Simulation summary

- orthorhombic AgCuS (Pbcm): r²SCANh calculated band gap 1.5 eV; vs observed: AgCuS (room-temperature orthorhombic (beta), Cmc21): band gap 1.25 eV (powder, 300 K, diffuse reflectance)
- monoclinic PtAl2Br8 (C2/m): DFT-HSE06 calculated band gap 3.3 eV
- Li2C8(CO3) (P-6): DFT-HSE06 calculated band gap 0.0 eV
- Fr4TlIBr4 (P4mm): DFT-HSE06 calculated band gap 3.2 eV